DFT results

According to LDA, CuAu-type GaInAs2 has a B0 of 66 GPa.
According to MACE-MPA-0 (machine-learned potential), HgCuTa2O6 in R32 has a ΔEf of -2.0 eV atom⁻¹.
According to rev-vdW-DF2, CrTaTe4 in P2/m (+2% uniaxial strain along [010]) has a calculated bandgap energy of 0.0 eV.
At the PBEsol level, a sheet of Ge2SbScSe5 (+1% biaxial strain in its plane) (remark: doubtful) shows an EA of 4.3 eV.
At the HSE06@PBE level, orthorhombic potassium rubidium gold oxide KRbAu2O4 in Amm2 ((001) biaxial strain, ε = -1%) shows a calculated bandgap energy of 3.2 eV.
According to r²SCAN, rhombohedral Zr3TiZn8 intermetallic in R3m (uniaxially strained by +1.5% along [0001]) has a unit-cell edge length a of 5.127 angstrom, a cell parameter along the c axis of 25.61 angstrom, a crystal density of 7.216 g/cm³, a mean nearest-neighbor separation of 2.711 angstrom, a min. Zr–1NN distance of 2.983 angstrom and a maximum distance from Zr to its first-shell neighbors of 3.237 angstrom.
According to PBE+rVV10L, cubic KPdIn intermetallic in F-43m (pressure: 4.5 GPa) has a mean density of states in a window of roughly ±0.2 eV centred on EF of 0.504 states/eV per atom.
At the PBE level, Ge3Si in P3m1 shows a volume per atom of 23 Å^3/atom.
According to PBE, cubic nickel silicide NiSi2 in Fm-3m has a unit-cell edge length a of 5.443 angstrom, a crystal density of 4.731 g/cm³, a mean nearest-neighbor separation of 2.357 angstrom, a min. Si–1NN distance of 2.357 angstrom and a maximum distance from Si to its first-shell neighbors of 2.357 angstrom. Experiment gives it a = 5.406 Å (cubic) and a density of 4.93 g/cm³.
At the PBE level, tetragonal potassium gallium fluoride KGaF4 in I-4m2 shows a stiffness matrix element C13 of 8.30 GPa, a stiffness matrix element C33 of 25.48 GPa, a stiffness matrix element C44 of 4.67 GPa, an isotropic Poisson ratio (VRH) of 0.319, a polycrystalline P-wave velocity of 3.080 km/s and a polycrystalline transverse sound velocity of 1.589 km/s.
At the PBE level, O3-type NaCrS2 in R-3m shows a volume per atom of 18 Å^3/atom. When it is measured, the volume is 17.67 Å³/atom (4 K, diffraction).
According to PBE, WMo3Ni2Pt2 in Pmm2 (on the lattice of WMo3Ir2Pt2) has a mean density of states in a window of roughly ±0.2 eV centred on EF of 0.865 states/eV per atom.
According to PBE+D3(BJ), Bi2OSe2 in P4/nmm has a unit-cell edge length a of 4.043 angstrom, a cell parameter along the c axis of 14.58 angstrom, a crystal density of 8.250 g/cm³ and a mean nearest-neighbor separation of 2.592 angstrom.
According to PET-OMat-S (machine-learned potential), tetragonal indium lithium zinc sulfide InLiZnS2 in I-4m2 has a lowest optical-branch frequency at the BZ center (negative for an imaginary mode) of -30.20 1/cm.
At the SevenNet-l3i5 (machine-learned potential) level, monoclinic cobalt platinum nickel silicide CoPtNi2Si4 in Pm shows a volume per atom of 13 Å^3/atom.
At the PBE+D3(BJ) level, trigonal TaNBr in P-3m1 ((0001) biaxial strain, ε = +1.5%) shows a strain perpendicular to the (0001) plane of -0.646 %.
According to r²SCAN, monoclinic yttrium scandium nitride YSc4N5 in C2/m (+2% equibiaxial strain in (001), other strain components zero) has a mean nearest-neighbor separation of 2.252 angstrom, a min. N–1NN distance of 2.199 angstrom and a maximum distance from N to its first-shell neighbors of 2.397 angstrom.
At the LDA level, cubic AgAu2Sn intermetallic in F-43m (in the unit cell of AgPd2Sn) shows a calculated bandgap energy of 0.0 eV.
At the PET-OMat-S (machine-learned potential) level, ZrTa2TiSi4 in Pmmm (remark: without LO-TO splitting) shows a highest phonon wavenumber at q = 0 (without LO–TO splitting) of 392 1/cm.
According to r²SCAN, B3 HfN has a volume per atom of 15 Å^3/atom. As measured, HfN (Fm-3m) has a volume of 11.53 Å³/atom (diffraction).
At the LDA (VWN) level, cubic nickel chloride NiCl2 in Fm-3m shows a ⟨vF⟩ of 1.748 10⁵ m/s and a largest atomic spin magnetic moment of 1.368 Bohr magnetons. In the lab, NiCl2 (CdCl2 type, R-3m) shows an ordered moment of 2.11 μB (for Ni).
At the MACE-MPA-0 (machine-learned potential) level, cubic nickel mercury fluoride NiHgF3 in Pm-3m shows a volume per atom of 13 Å^3/atom.
At the LDA level, orthorhombic tungsten molybdenum telluride WMo3Te8 in Pmm2 ((010) biaxial strain, ε = -0.8%) shows a calculated minimum direct band gap of 0.748 eV.
At the GFN1-xTB (tight binding) level, trigonal Ge3Sn in P3m1 shows a volume per atom of 26 Å^3/atom.